First-principles data

TiSnSi2O8 (P3m1) | GGA-PBEsol (remark: doubtful: the cell and its end members may not have kept one structure) | ΔH_mix relative to TiSi3O8 (P3m1) and TiSn3O8 (P3m1): 2.976 meV/atom
In2GaS4 (P3m1), isolated sheet, thickness of 2 layers | r2SCAN+D4 | density of electronic states g(E) within roughly 0.2 eV on either side of the Fermi level: 0.418 states/eV per atom
BiSbTe3 (R3m) | PET-OMat-S+D3(BJ) (machine-learned potential) | V/N: 32.9 Å3/atom
antimony selenide, isolated sheet | r²SCAN | EA: 4.63 eV
(110) bcc molybdenum surface, thickness t = 6.7 Å | CHGNet 0.3.0 (machine-learned potential) | surface energy γ: 1.95 J/m^2 [measured: Mo (bcc, Im-3m): mean surface energy 2.2 J/m²]
(10-10) wurtzite aluminum nitride surface, thickness t = 13.5 Å | MEAM (force field) | surface energy γ: 1.61 J/m^2
LaIrSi3 (I4mm), (100) surface, 8.6 Å film | r²SCAN | density of electronic states g(E) within roughly 0.2 eV on either side of the Fermi level: 0.450 states/eV per atom
2H-copper gallium oxide (P6_3/mmc) | GGA-PBE | cell length a: 3.015 Å | cell parameter along the c axis: 11.55 Å
barium antimonate (P-31m), neutral O vacancy, 27-atom simulation cell | GGA-PBEsol | mean radial displacement of the defect's first coordination shell (positive outward): -0.054 Å | maximum host-atom displacement: 0.206 Å
ordered Na2Se0.25S0.75 (Pm-3m) | GGA-PBEsol | transverse sound velocity v_t of the polycrystalline aggregate: 2.894 km s⁻¹ | Θ_D (elastic): 333.7 K
ditantalum silicide (Fm-3m) | GGA-PBE | cell length a: 6.049 Å
CdIn2SeS3 (P1) | r²SCAN | mean separation ⟨d⟩ between sulfur and its 3 closest neighbors: 2.507 Å
SiC7 (P-43m) | GGA-PBE | calculated E_g: 2.68 eV
(001) fcc iridium surface, thickness t = 7.7 Å | GGA-PBEsol | density of electronic states g(E) within roughly 0.2 eV on either side of the Fermi level: 1.456 states/eV per atom
(11-20) ordered Cd0.5Hg0.5S surface (P3m1), thickness t = 8.4 Å | r²SCAN | VBM depth below vacuum: 6.19 eV
(010) ordered Zr0.5Ti0.5O2 surface (P2_12_12), thickness t = 10.3 Å | HSE | VBM depth below vacuum: 7.73 eV
Zn2Al5 (C2/m) | GGA-PBEsol | density of electronic states g(E) within roughly 0.4 eV on either side of the Fermi level: 0.386 states/eV per atom
In4AlAs2Sb3 (R3m) | r²SCAN | E_f: -0.28 eV per atom
barium tetrafluorostannate (P4/nmm) | r2SCAN+D3(BJ) | m_e*: 0.64 m_0
WMoGeSi3 (Amm2), (010) surface, 6.8 Å film | GGA-PBEsol | E_vac − E_F: 4.37 eV
(001) α-PbO2-type tin dioxide surface, thickness t = 7.9 Å | GGA-PBE | calculated lowest direct band-gap energy E_dir: 0.569 eV [measured: SnO2 (Pbcn): band gap 3.74 eV (film, optical transmission)]
LiBiI4 (Imma), (110) surface, 12.5 Å film | HSE (remark: doubtful: differences from other cells or methods may come from unequal k-meshes, smearings or other settings) | calculated E_g: 2.77 eV
(11-20) CoCu surface (P-6m2), thickness t = 7.4 Å | GGA-PBEsol | average nearest-neighbor distance: 2.365 Å | film thickness t from the outermost nuclear positions: 6.150 Å | shortest interatomic distance d_min: 2.299 Å
LuScGa2O6 (P-3m1) | GGA-PBEsol | V/N: 11.3 Å3/atom